Calculated properties

| formula | symmetry | case | method | mean atomic volume [A^3/atom] | observed |
|---|---|---|---|---|---|
| FePS | P2₁/c, monoclinic | - | r²SCAN+rVV10 | 13 | - |
| F₈MnSb | C2, monoclinic | - | r²SCAN+U | 13 | - |
| AsC₂U₂ | C2/m, monoclinic | - | r2SCAN | 18 | - |
| As₂BFe₃Mn₃ | P6̄2m, hexagonal | - | r2SCAN | 12 | - |
| CoK₂O₂ | Pnma, orthorhombic | - | r2SCAN | 18 | - |
| Be₂Os₂Y | I4/mmm, tetragonal | non-spin-polarized | r2SCAN | 15 | - |
| O₄SrW | Cmcm, orthorhombic | - | r2SCAN | 17 | - |
| Ag₃KTe₂ | P3̄m1, trigonal | - | HSEsol | 34 | Ag3KTe2 (C2/m): volume = 27.66 Å³/atom (diffraction) |
| FO₂Sb | P2₁/c, monoclinic | - | PBEsol | 13 | - |
| KTaTe3 | P63/mmc | - | r2SCAN | 35 | KTaTe3 (P21/c): volume = 33.06 Å³/atom (293 K, diffraction) |
| B₁₀Co₂Hf₃Zr₄ | Cmmm, orthorhombic | non-spin-polarized | r2SCAN | 11 | - |
| BrIrTe | Pmn2₁, orthorhombic | - | r²SCAN+rVV10 | 25 | - |
| Gd₂LiOs | Fm3̄m, cubic | - | r2SCAN | 21 | - |
| Na₆O₆Os | R3̄, rhombohedral | - | r2SCAN | 13 | - |
| Ca₂CrN₃ | P1̄, triclinic | - | PBE | 14 | volume = 13.78 Å³/atom (173 K, diffraction) |
| O₄Pd₂Sr | I4₁/a, tetragonal | - | r2SCAN | 13 | - |
| Ba6Tm2S9 | P-31c | - | r2SCAN | 29 | - |
| EuO₃V | Pm3̄m, cubic | - | PBE | 11 | - |
| alpha-CsF₂H | - | - | r2SCAN | 18 | - |
| AsB₂KO₆ | P1, triclinic | non-spin-polarized | r2SCAN | 12 | - |
| Sr3TeS2 | C2/m | - | r2SCAN | 31 | - |
| H₂Mg₆O₇ | R3̄m, rhombohedral | - | r²SCAN+rVV10 | 9 | - |
| Li₁₃Si₃ | P2/m, monoclinic | - | PBE | 15 | - |
| LaPtAl | I41md | - | r2SCAN | 24 | - |
| OTi₃ | P6/mmm, hexagonal | - | PBEsol | 13 | OTi3 (P-31c): volume = 13.72 Å³/atom (diffraction) |
| BaBi₂Mn₂ | I4/mmm, tetragonal | - | r²SCAN+rVV10 | 29 | - |
| As₂BaCsP₅ | P2₁/m, monoclinic | - | r²SCAN+rVV10 | 31 | - |
| Hf₄Ni₇Sn₆ | Im3̄m, cubic | - | PBE | 17 | - |
| ILuO | P4/nmm, tetragonal | - | PBE | 26 | volume = 22.80 Å³/atom (293 K, diffraction) |
| Cu3Ni2SbO6 | C2/m | - | r2SCAN | 12 | - |
| CaZn2P2 | P-3m1 | - | PBE | 19 | volume = 19.31 Å³/atom (diffraction) |
| Ac₂FeNiO₆ | I4/m, tetragonal | - | r²SCAN+U | 12 | - |